Calculated properties

formula  symmetry  theory  remark  result  expt.
K3FeAs2O6  P-3m1  hybrid DFT (HSE06)  the magnetic order is undecided  highest magnetic moment on any atom 4.09 μ_B; μ_0M_s 0.00 T; energy of the lowest non-ferromagnetic order relative to the ferromagnetic state 0.0 meV per magnetic atom  -
Ba<sub>2</sub>AgO<sub>3</sub>  Immm  hybrid DFT (HSE06)  -  highest magnetic moment on any atom 0.28 μ_B; μ_0M_s 0.00 T  -
Sc<sub>4</sub>MgNi  F-43m  DFT (r2SCAN)  the magnetic order is undecided  highest magnetic moment on any atom 0.21 μ_B; μ_0M_s 0.13 T; absolute spin polarisation at the Fermi level 6 %  -
Fe<sub>3</sub>Ga<sub>3</sub>Ge<sub>2</sub>  P-1  DFT (r2SCAN)  -  highest magnetic moment on any atom 2.55 μ_B; μ_0M_s 0.00 T; absolute spin polarisation at the Fermi level 0.00 %; energy of the lowest non-ferromagnetic order relative to the ferromagnetic state -22 meV per magnetic atom  -
V<sub>3</sub>In<sub>2</sub>C  P4<sub>1</sub>32  DFT (r2SCAN)  the magnetic order is undecided  highest magnetic moment on any atom 0.79 μ_B; μ_0M_s 0.01 T; absolute spin polarisation at the Fermi level 8 %; energy of the lowest non-ferromagnetic order relative to the ferromagnetic state -2 meV per magnetic atom  -
LaMg<sub>2</sub>Ni<sub>9</sub>  R-3m  DFT (r2SCAN)  -  highest magnetic moment on any atom 0.45 μ_B; μ_0M_s 0.23 T; absolute spin polarisation at the Fermi level 50 %; energy of the lowest non-ferromagnetic order relative to the ferromagnetic state 12 meV per magnetic atom  -
Zn<sub>3</sub>MnS<sub>4</sub>  I-42m  DFT (r2SCAN)  -  highest magnetic moment on any atom 4.19 μ_B; μ_0M_s 0.00 T; energy of the lowest non-ferromagnetic order relative to the ferromagnetic state -6 meV per magnetic atom  -
Mn<sub>5</sub>Co  Cmmm  DFT (r2SCAN)  -  highest magnetic moment on any atom 3.62 μ_B; μ_0M_s 0.00 T; absolute spin polarisation at the Fermi level 0.00 %  -
VPt<sub>4</sub>  I4/m  DFT (r2SCAN)  -  highest magnetic moment on any atom 1.02 μ_B; μ_0M_s 0.00 T; absolute spin polarisation at the Fermi level 0.00 %; energy of the lowest non-ferromagnetic order relative to the ferromagnetic state -11 meV per magnetic atom  -
PbCuF<sub>6</sub>  P-1  r²SCAN+U  -  highest magnetic moment on any atom 0.82 μ_B; μ_0M_s 0.00 T; energy of the lowest non-ferromagnetic order relative to the ferromagnetic state -1 meV per magnetic atom  -
VFe<sub>3</sub>Si<sub>2</sub>  P-3m1  DFT (r2SCAN)  -  highest magnetic moment on any atom 1.40 μ_B; μ_0M_s 0.00 T; absolute spin polarisation at the Fermi level 0.00 %; energy of the lowest non-ferromagnetic order relative to the ferromagnetic state -28 meV per magnetic atom  -
CsCuCoF<sub>6</sub>  C2/c  DFT (r2SCAN)  -  highest magnetic moment on any atom 2.96 μ_B; μ_0M_s 0.00 T; energy of the lowest non-ferromagnetic order relative to the ferromagnetic state -56 meV per magnetic atom  -
L12 Ni<sub>3</sub>Ga  -  DFT (r2SCAN)  -  highest magnetic moment on any atom 0.38 μ_B; μ_0M_s 0.25 T; absolute spin polarisation at the Fermi level 59 %; energy of the lowest non-ferromagnetic order relative to the ferromagnetic state 29 meV per magnetic atom  Ni3Ga (Pm-3m): saturation moment per atom = 0.029 μB (doped with 0.1 at.% Fe; printed per Fe atom, magnetization)
CaLaFeSbO<sub>6</sub>  P1  r²SCAN+U  -  highest magnetic moment on any atom 3.43 μ_B; μ_0M_s 0.00 T; energy of the lowest non-ferromagnetic order relative to the ferromagnetic state -9 meV per magnetic atom  -
Fe<sub>3</sub>CoB<sub>4</sub>  Pm  DFT (r2SCAN)  -  highest magnetic moment on any atom 2.12 μ_B; μ_0M_s 0.00 T; absolute spin polarisation at the Fermi level 0.00 %; energy of the lowest non-ferromagnetic order relative to the ferromagnetic state -44 meV per magnetic atom  -
Ba<sub>2</sub>MnTeO<sub>6</sub>  Fm-3m  hybrid DFT (HSE06)  -  highest magnetic moment on any atom 4.25 μ_B; μ_0M_s 0.00 T; energy of the lowest non-ferromagnetic order relative to the ferromagnetic state -23 meV per magnetic atom  ordered moment = 4.34 μB (for Mn, 2.1 K, neutron powder diffraction)
Ni<sub>12</sub>Pt<sub>3</sub>Al  P4/mmm  DFT (r2SCAN)  -  highest magnetic moment on any atom 0.92 μ_B; μ_0M_s 0.57 T; absolute spin polarisation at the Fermi level 68 %; energy of the lowest non-ferromagnetic order relative to the ferromagnetic state 6.8 meV per magnetic atom  -
ZrMoN<sub>2</sub>  P4/mmm  DFT (r2SCAN)  -  highest magnetic moment on any atom 1.07 μ_B; μ_0M_s 0.00 T; absolute spin polarisation at the Fermi level 0.00 %; energy of the lowest non-ferromagnetic order relative to the ferromagnetic state -101 meV per magnetic atom  -
Eu2CoRu3Ge4  P-4m2  DFT (r2SCAN)  -  highest magnetic moment on any atom 6.73 μ_B; μ_0M_s 0.88 T; absolute spin polarisation at the Fermi level 31 %; energy of the lowest non-ferromagnetic order relative to the ferromagnetic state 11 meV per magnetic atom  -
Co2VSe3  P63/mmc  DFT (r2SCAN)  the magnetic order is undecided  highest magnetic moment on any atom 2.11 μ_B; μ_0M_s 0.00 T; absolute spin polarisation at the Fermi level 0.00 %  -
Hf4CoAg  P4/mmm  DFT (r2SCAN)  the magnetic order is undecided  highest magnetic moment on any atom 1.42 μ_B; μ_0M_s 0.00 T; absolute spin polarisation at the Fermi level 0.00 %; energy of the lowest non-ferromagnetic order relative to the ferromagnetic state -3 meV per magnetic atom  -
Cu3Au-type MnZn<sub>3</sub>  -  DFT (r2SCAN)  -  highest magnetic moment on any atom 3.55 μ_B; μ_0M_s 0.00 T; absolute spin polarisation at the Fermi level 0.00 %; energy of the lowest non-ferromagnetic order relative to the ferromagnetic state -39 meV per magnetic atom  MnZn3 (α): ordered moment = 2.5 μB (for Mn, neutron diffraction)
MnOs  Pm-3m  DFT (r2SCAN)  the magnetic order is undecided  highest magnetic moment on any atom 3.26 μ_B; μ_0M_s 1.31 T; absolute spin polarisation at the Fermi level 81 %  -
MnC4N4H20Te2  No. 15  r²SCAN+rVV10  -  highest magnetic moment on any atom 4.23 μ_B; μ_0M_s 0.00 T; energy of the lowest non-ferromagnetic order relative to the ferromagnetic state -3 meV per magnetic atom  -
MgCrF<sub>6</sub>  R-3  r²SCANh  the magnetic order is undecided  highest magnetic moment on any atom 1.63 μ_B; μ_0M_s 0.24 T; energy of the lowest non-ferromagnetic order relative to the ferromagnetic state 0.0 meV per magnetic atom  -
wurtz-stannite Ag<sub>2</sub>MnSnS<sub>4</sub>  -  hybrid DFT (HSE06)  -  highest magnetic moment on any atom 4.33 μ_B; μ_0M_s 0.00 T; energy of the lowest non-ferromagnetic order relative to the ferromagnetic state -3 meV per magnetic atom  -
Co<sub>2</sub>ZnGe  Fm-3m  DFT (r2SCAN)  -  highest magnetic moment on any atom 0.76 μ_B; μ_0M_s 0.00 T; absolute spin polarisation at the Fermi level 0.00 %; energy of the lowest non-ferromagnetic order relative to the ferromagnetic state -33 meV per magnetic atom  -
FeNbO4  C2/m  r²SCAN+U  -  highest magnetic moment on any atom 3.93 μ_B; μ_0M_s 0.00 T; energy of the lowest non-ferromagnetic order relative to the ferromagnetic state -86 meV per magnetic atom  -
La12Co6Ge  Im-3  DFT (r2SCAN)  the magnetic order is undecided  highest magnetic moment on any atom 0.94 μ_B; μ_0M_s 0.01 T; absolute spin polarisation at the Fermi level 3 %; energy of the lowest non-ferromagnetic order relative to the ferromagnetic state -15.2 meV per magnetic atom  -
Mn2Ni  I4/mmm  DFT (r2SCAN)  -  highest magnetic moment on any atom 3.73 μ_B; μ_0M_s 0.00 T; absolute spin polarisation at the Fermi level 0.00 %; energy of the lowest non-ferromagnetic order relative to the ferromagnetic state -137 meV per magnetic atom  -
Co<sub>4</sub>Zn<sub>3</sub>  I4/mmm  DFT (r2SCAN)  -  highest magnetic moment on any atom 1.79 μ_B; μ_0M_s 0.93 T; absolute spin polarisation at the Fermi level 41.5 %; energy of the lowest non-ferromagnetic order relative to the ferromagnetic state 5 meV per magnetic atom  -
MnTeO<sub>3</sub>  Pnma  hybrid DFT (HSE06)  -  highest magnetic moment on any atom 4.27 μ_B; μ_0M_s 0.00 T; energy of the lowest non-ferromagnetic order relative to the ferromagnetic state -20 meV per magnetic atom  -